Within r²SCAN, static, by perturbation theory, beta-KBiP2Se6 is found to have a powder-averaged static SHG coefficient of 36.37 pm/V and a maximum static SHG coefficient for parallel polarizations of 81.25 pm/V. Within r²SCAN+U, CsMnCrF7 (space group No. 5) (remark: the magnetic order is undecided) is found to have a total magnetic moment per atom of 0.40 μB per atom. Within r²SCANh, MgCdO2 (space group R-3m) is found to have an E_f of -2.06 eV per atom. Within r2SCAN, cubic perovskite SrFeO3 is found to have a total magnetic moment per atom of 0.79 μB per atom. Experiment gives it a saturation moment per atom of 0.7 μB (in a saturating field, 4 K, pulsed-field magnetization along [111]). Within ensemble Monte Carlo (on r²SCAN's valleys corrected by HSE06), CdInGaSnP4 (space group No. 82) is found to have a (v_peak − vd(2E_peak))/v_peak for electrons of 28 %, a peak drift velocity vp of electrons of 2.25 10⁷ cm/s, an E-field to attain 90% of max. electron velocity of 8.1 kV/cm, a Monte Carlo electron mobility along the field of 4400 cm²/(V s), a threshold field Eth for peak electron velocity of 11 kV/cm and an average energy per electron in an electric field of 100 kV/cm of 0.711 eV. Within r2SCAN, Ti3Po2O10 (space group No. 1) is found to have a crystal density of 6.47 g/cm3, a signed distance to the hull of all other phases (positive above) of 74 meV atom⁻¹ and a crystal binding energy relative to isolated atoms of 5.48 eV per atom. Within DD-RSH-CAM, Mg3P2 (space group Pn-3m) is found to have a calculated bandgap energy of 1.98 eV. As measured, Mg3P2 (Ia-3) has a band gap of 1.6 eV (approximate value). Within r²SCAN+rVV10, Na2ScIn3Te6 (space group No. 166) is found to have a G of 22 GPa and a Young's modulus of 56 GPa. Within r2SCAN, Sc7Se6S (space group No. 148) (spin-orbit: if heavy) is found to have a logarithmic moment ω_log of the Eliashberg spectral function at the r2SCAN level, after any spin-orbit correction of 17.0 meV, a London penetration depth λL in the clean limit of 85 nm, a clean-limit coherence length (r2SCAN, with any SOC correction) of 979 nm and a λ⟨ω²⟩ (r2SCAN, with any SOC correction) of 157 meV². Within rev-vdW-DF2, CsMoOBr2F3 (space group No. 12) is found to have a total magnetic moment per atom of 0.00 μB per atom. TaSbO4 (space group No. 33) was studied in r²SCAN+rVV10, where its bulk modulus B0 equals 90 GPa. Within r2SCAN, TaNbO5 (space group No. 2) is found to have a r2SCAN high-frequency relative permittivity of 5.41. La2ZnSnO6 (space group No. 14) was studied in HSE06, where its calculated bandgap energy equals 4.74 eV. Within r2SCAN, Heusler Co2MnSi (space group Fm-3m) is found to have a max. atomic moment of 3.08 Bohr magnetons, a net magnetization of 1.34 T, an absolute value of the spin polarization at EF of 100 % and an energy of the lowest non-ferromagnetic order relative to the ferromagnetic state of 182 meV per magnetic atom. Experiment gives it an ordered moment of 3.6 μB (L21, for Mn) and a saturation magnetisation of 1.27 T (full Heusler). Sr2Te5Cl2 (space group No. 115) was studied in r2SCAN, where its energy width ΔE of the transparent range above the lowest plasmon resonance equals 0.00 eV, its spectral width of the hyperbolic region equals 2.59 eV, its chroma equals 4, its L* value equals 87, its color coordinate a* equals -1 and its yellowness (b*) equals 3. Within r²SCAN0, Rb3Ba2ReO4(AsO4)2 (space group No. 142) is found to have a calculated direct gap Eg^dir of 4.44 eV, a crystal density of 4.76 g/cm3 and a signed distance to the hull of all other phases (positive above) of 121 meV atom⁻¹. NaAl(CN2)2 (space group Pbcn) was studied in B3LYP, where its optical dielectric constant equals 3.20, its min ω_opt(Γ) equals 100 cm-1 and its frequency of the highest optical mode at the Γ point (LO–TO splitting included) equals 2301 cm-1. Zn2GeCl6 (space group No. 33) was studied in HSE06, where its average volume per atom equals 33.7 Å^3/atom. Zr2RhIr3Zn2 (space group No. 224) was studied in Meep, on r²SCAN, where its polarization extinction ratio (PER) of the wire grid at 365 nm equals 41.7 dB and its transmittance of the wire-grid polariser at a wavelength of 365 nm equals 62 %. TiRu2O6 (space group No. 136) was studied in r2SCAN, where its max. atomic moment equals 0.97 Bohr magnetons, its net magnetization equals 0.00 T and its energy of the lowest non-ferromagnetic order relative to the ferromagnetic state equals -161 meV per magnetic atom. Within PBE0, SrBrF5 (space group No. 2) (remark: without LO-TO splitting) is found to have a highest phonon wavenumber at q = 0 (without LO–TO splitting) of 561 cm-1. Within r2SCAN, TaV2P6 (space group No. 12) is found to have an E_f of -0.66 eV per atom. Within r2SCAN, TaNb2Sn (space group No. 40) is found to have a bulk modulus B0 of 178 GPa. Within r2SCAN, SrRhAl4Ge2 (space group No. 123) is found to have a crystal density of 4.86 g/cm3, a signed distance to the hull of all other phases (positive above) of 16 meV atom⁻¹, a crystal binding energy relative to isolated atoms of 4.29 eV per atom and a density of states at the Fermi level of 0.17 per eV per atom. Within an optimally tuned hybrid (PBE-based), LiBO2 (space group No. 29) is found to have a calculated optimally tuned hybrid-functional separation between the lowest direct gap and the fundamental gap of 0.30 eV, a tuned short-range Hartree–Fock exchange fraction of 36.9 % and a mean-square spread of the Wannier orbital chosen for optimal tuning of 0.78 Å². Na2LiTaNb2O6 (space group R3m) was studied in r2SCAN, where its bulk modulus B0 equals 166 GPa. Within r2SCAN, ZrGeSi (space group Cmcm) is found to have an E_f of -0.65 eV per atom. Cr2ZrVO6 (space group No. 146) was studied in r2SCAN, where its crystal density equals 5.34 g/cm3 and its crystal binding energy relative to isolated atoms equals 6.19 eV per atom. Within Boltzmann equation in PET-MAD, on a structure that the potential relaxed and DFT didn't, KSbO3 (space group No. 148) (temperature: 300) is found to have a mean lattice thermal conductivity κL at 300 K (BTE, machine learning potential) of 6.27 W/m-K, a lattice thermal conductivity along the most conductive direction at 300 K from the Boltzmann transport equation with a machine-learned potential of 7.93 W/m-K, a lowest directional lattice thermal conductivity at 300 K from the Boltzmann transport equation with a machine-learning interatomic potential of 2.95 W/m-K, a lattice thermal conductivity anisotropy ratio κ_max/κ_min at 300 K (BTE, machine-learned potential) of 2.69, a Tr(κL)/3 of the isotope-pure crystal at 300 K from the phonon Boltzmann equation with an ML interatomic potential of 6.30 W/m-K and an average phonon linewidth-to-frequency ratio at 300 K from the Boltzmann transport equation with a machine-learned interatomic potential of 1.65 %. Y2IrO6 (space group P21/c) was studied in r²SCAN, with HSE06's ε∞, where its frequency of the highest optical mode at the Γ point (LO–TO splitting included) equals 733 cm-1 and its birefringence Δn at zero frequency equals 0.37. Within r²SCAN+U, Ba6HgMn4O15 (space group R32) is found to have an E_f of -2.46 eV per atom. CoNi3H8 (space group Pm-3m) was studied in r2SCAN, where its G equals 49 GPa and its Young's modulus equals 134 GPa.